First-principles data

Q: What does PET-OMAD-S (machine-learned potential) give for O3-sodium cobalt oxide in R3̄m, #166?
A: The elastic constant C44 is 74.06 GPa, the Poisson's ratio (Hill) is 0.265, the polycrystalline P-wave velocity is 7.220 km/s, the vt (polycrystal) is 4.085 km/s and the ΘD (elastic) is 643.2 K.

Task: estimate the r2SCAN result for AuAl₃ intermetallic in P6₃/mmc, #194.
Answer: ρ_calc 6.571 g cm⁻³, nearest-neighbor distance averaged over all atoms 2.590 Å, unit cell dimension a 4.549 Å, lattice parameter c 7.839 Å and Au-site bond length averaged over the 11 nearest neighbours 2.794 Å

Q: What does PET-OMAD-S (machine-learned potential) give for HfWAlC (hafnium tungsten aluminum carbide) in P6̄m2, #187?
A: The elastic constant C44 is 126.4 GPa, the Poisson's ratio (Hill) is 0.241, the polycrystalline P-wave velocity is 5.190 km/s, the vt (polycrystal) is 3.032 km/s and the ΘD (elastic) is 411.5 K.

Q: What does HSE06@PBE give for rutile tin(IV) oxide (-2.4% biaxial strain in the (001) plane, other dimensions held)?
A: The theoretical min. direct gap is 3.231 eV.
Measurements on SnO2 (P42/mnm) find a band gap of 3.5 eV (n-type electrode).

Q: What does PBEsol give for gallium monophosphide (+1.5% biaxial strain in the (001) plane) (remark: doubtful: the k-points may have missed a band edge, or a crossing of bands)?
A: The electron effective mass is 0.31 m_0.
Experimentally, GaP (F-43m) has an electron mass of 0.25 m_e (n-type, cyclotron mass, B along [100], pulsed-field cyclotron resonance).

Q: What does PET-MAD-S 1.6 (machine-learned potential) give for WMoSi4 in Cmmm?
A: The formation energy from the elements is -0.39 eV atom⁻¹.

Task: estimate the AM05 result for antifluorite dipotassium selenide.
Answer: mean atomic volume 38.0 Å³/atom
In the lab, K2Se (Fm-3m) shows a volume of 37.69 Å³/atom (diffraction).

Q: What does PBEsol give for silver metasilicate in Cmcm, #63 (remark: without LO-TO splitting)?
A: The highest phonon wavenumber at q = 0 (without LO–TO splitting) is 1077 1/cm.

Q: What does PET-OMAD-S (machine-learned potential) give for antifluorite sodium monosulfide in Fm3̄m, #225 (+2% biaxial strain in the (001) plane, other dimensions held)?
A: The E_strained − E_unstrained is 3.777 meV atom⁻¹ and the mean in-plane stress σ∥ (positive = tensile) is 1.304 GPa.

Q: What does PBE give for ThCr2Si2-type BaPd₂As₂ in I4/mmm, #139?
A: The mean atomic volume is 22.2 Å³/atom.

Q: What does PBEsol give for Al3 P2 Sb1 in I4̄m2, #119 (remark: doubtful)?
A: The reciprocal of the direction-averaged inverse hole effective mass is 0.272 m_0.

Task: estimate the r2SCAN result for HfNbC₂ (hafnium niobium carbide) in P4/mmm, #123 (remark: without LO-TO splitting).
Answer: highest phonon wavenumber at q = 0 (without LO–TO splitting) 623 1/cm

Task: estimate the PBEsol result for AlSb in F-43m (+3% biaxial strain in the (001) plane).
Answer: Hill shear modulus 28.36 GPa, Young's modulus (Voigt–Reuss–Hill average) 70.83 GPa, E_strained − E_unstrained 12.59 meV atom⁻¹, mean in-plane stress σ∥ (positive = tensile) 2.204 GPa and Poisson's ratio (Hill) 0.249
Measurements on unstrained AlSb (F-43m) find a shear modulus of 33 GPa (polycrystal, 298 K) and a Poisson's ratio of 0.26 (polycrystal, 298 K). Measurements on unstrained AlSb (zincblende, F-43m) find a Young's modulus of 79.4 GPa (isotropic polycrystal average).

Task: estimate the PBEsol on HSE06 bands + spin-orbit coupling result for zinc blende ZnO (at 5 GPa).
Answer: spherically averaged electron mobility μn (300 K) 267.1 cm2/V·s
In experiments on ZnO (wurtzite, P63mc), the electron mobility is 205 cm²/(V s) (single crystal, 298 K, Hall mobility, n-type, grown by chemical vapour transport).

Q: What does PBEsol give for HfSiC2 in P3m1?
A: The lowest zone-center optical phonon frequency (negative if imaginary) is 160.9 1/cm, the one-third of the trace of the high-frequency dielectric tensor is 11.86 and the static refractive index n(0) averaged over directions is 3.443.

Q: What does PBEsol give for KNa₂CuO₂ (potassium sodium copper oxide) in I4mm, #107 (at 12 GPa) (remark: without LO-TO splitting)?
A: The highest phonon wavenumber at q = 0 (without LO–TO splitting) is 709 1/cm.

Task: estimate the mBJ result for BaMg₂As₂ (barium magnesium arsenide) in P3̄m1, #164 (on the lattice of BaMg2Sb2).
Answer: reciprocal of the direction-averaged inverse hole effective mass 0.345 m_0

Q: What does PBEsol give for half-Heusler ZrCoSb (on the lattice of ZrCoBi)?
A: The reciprocal of the direction-averaged inverse hole effective mass is 1.279 m_0 and the maximum spin magnetic moment on a single atom is 0.000 Bohr magnetons.

Q: What does PBEsol give for A-lanthanum sesquioxide (-0.5% uniaxial strain along [11-20])?
A: The mean ε_trans is 0.218 %.

Q: What does PBEsol give for BaAu₂ intermetallic in P6/mmm, #191?
A: The ρph(300 K) in the ab plane is 15.75 μΩ cm, the phonon-limited resistivity along the c axis at 300 K is 31.26 μΩ cm, the λep is 0.305 and the electron mean free path at 300 K is 12.63 nm.

Q: What does PBE give for Mg1 S2 Te1 Zn2 in P3m1, #156?
A: The formation energy from the elements is -0.85 eV atom⁻¹.

Q: What does PET-OMAD-S (machine-learned potential) give for B11 TiAg in P4/nmm?
A: The mean atomic volume is 16.5 Å³/atom.
Experiment gives TiAg (P4/mmm) a volume of 17.17 Å³/atom (diffraction).

Task: estimate the PBEsol result for B2 P1 Sb1 in P4̄m2, #115.
Answer: mean atomic volume 14.5 Å³/atom

Task: estimate the LAK result for CaPd₂Si₂ (calcium palladium silicide) in I4/mmm, #139 (on the lattice of CaPd2As2).
Answer: D(E) averaged from about 0.2 eV below to about 0.2 eV above EF 0.507 states/eV per atom